Calculated properties

MnCoTe2 [Pmma] (-3% biaxial strain in the (001) plane, other dimensions held) was studied in SevenNet-l3i5 (machine-learned potential), where its total energy per atom referenced to zero strain equals 36.54 meV/atom and its mean in-plane normal stress in the tension-positive convention equals -12.57 GPa.
In5PAs3Sb [Cm, #8] was studied in LAK, where its electron effective mass m* equals 0.04 mₑ.
PbTiS3 [R3m] was studied in rev-vdW-DF2, where its atomic volume equals 22.1 Å3/atom.
Within GGA-PBEsol, Cu6RuPdN2 [P4/mmm, #123] is found to have a DOS near EF (about ±0.2 eV) of 0.504 states/eV per atom, a spin polarization around the Fermi energy of -64.34 % and a maximum site-projected spin moment of 1.309 μ_B.
NbWTe4 [P-6m2] (+3% uniaxial strain along [1-100]) was studied in rev-vdW-DF2, where its average transverse strain equals -0.722 %.
PbCaTi2O6 [P4/mmm, #123] was studied in PBEsol+U, where its calculated E_gap equals 2.27 eV.
Within SevenNet-0+D3(BJ) (machine-learned potential), low quartz (SiO2) is found to have an atomic volume of 12.6 Å3/atom. In experiments on it, the volume is 12.58 Å³/atom (298 K, diffraction).
RuFe3C4 [R3, #146] (under biaxial strain of -1.5% in the (11-20) plane) was studied in LDA (remark: doubtful: the gap is so narrow that the bands may be inverted), where its direction-averaged hole mass mh (harmonic mean) equals 2.636 mₑ.
CdTiNSb [P3m1, #156] was studied in GGA-PBE, where its heat of formation equals -0.05 eV atom⁻¹.
Within PET-OMAD-S (machine-learned potential), Si2CGe [Pmm2, #25] is found to have a heat of formation of 0.34 eV atom⁻¹.
InS [P63mc, #186] was studied in HSE, where its calculated minimum direct energy gap equals 1.609 eV. Experiment gives InS (orthorhombic, Pnnm) a smallest direct gap of 2.58 eV (single crystal, 10 K, optical absorption).
K3FeAs2O8 [C2/c, #15] was studied in PBE+U, where its atomic volume equals 15.2 Å3/atom.